DFT results

PBE run on BaCa4Sb3 (space group P-31m), (11-21)-oriented surface finished: surface energy = 0.54 J/m2
r2SCAN+rVV10 run on S2SnSr (space group P21/c) finished: volume = 25.9 Å³/atom
VASP (PBEsol) run on 10^20.7 cm⁻³ Nb-doped WSe2 from growth at 1100 °C and anion share 0.85 finished: log10 of the holes per cm³ = 20.70, log10 of the solubility per cm³ = 21.11, supersaturation = -0.286 eV
r2SCAN+rVV10 run on Ca2PdH4 (space group I4/mmm), (103) surface finished: surface energy = 0.75 J/m2
HSE (33% exact exchange) with PBEsol spin-orbit shift run on GaSb doped to 10^19.95 cm⁻³ with zinc, grown at 700 °C in 10^−3 bar of hydrogen with the anion chemical potential a fraction 0.75 of the way from the anion-poor to the anion-rich limit, and subsequently annealed at 500 °C finished: acceptor level = 0.0106 eV
r2SCAN+rVV10 run on Nd2Te5 (space group Cmcm) finished: density = 7.06 g/cm³, energy above competing phases = 2 meV/atom, states at Fermi level = 0.18 per eV per atom
PBE run on Ba2Sr2Cu15 (space group R-3m) finished: density = 6.07 g/cm³, energy above competing phases = 72 meV/atom, cohesive energy = 3.14 eV/atom, states at Fermi level = 0.42 per eV per atom
r2SCAN run on Na2O10Sc2Si3 (space group P-1) finished: computed band gap = 5.21 eV
r2SCAN run on NiScSn (space group F-43m) finished: net magnetic moment = 0.00 μB/atom
r2SCAN+rVV10 run on Ge3LaRu (space group I4mm), (100)-oriented surface finished: surface energy = 1.38 J/m2
r2SCAN+rVV10 run on Tl3AsO4 (space group P63) finished: net magnetic moment = 0.00 μB/atom
VASP (PBEsol with hybrid band edges) run on BP doped to 10^19.2 cm⁻³ with beryllium, grown at 1100 °C in 10^−2 bar of hydrogen with the anion chemical potential a fraction 0.5 of the way from the anion-poor to the anion-rich limit, and subsequently annealed at 925 °C finished: log10 of the holes per cm³ = 19.10, acceptor level = 0.0792 eV, log10 of the solubility per cm³ = 18.90, supersaturation = 0.172 eV
r2SCAN run on BiCuS2 (space group P3m1) finished: volume = 21.6 Å³/atom; vs expt.: BiCuS2 (Pnma): volume = 21.85 Å³/atom (diffraction)
r2SCAN run on HN2Ti6 (space group P-31m) finished: net magnetic moment = 0.00 μB/atom
r2SCAN+U, scaled to measurement run on Cs2O6Ti2Zn (space group C2221) finished: energy of Mn²⁺'s emission from r2SCAN+U = 2.21 eV
r2SCAN run on LiRh3Y2 (space group R-3m), (20-25)-oriented surface finished: surface energy = 1.43 J/m2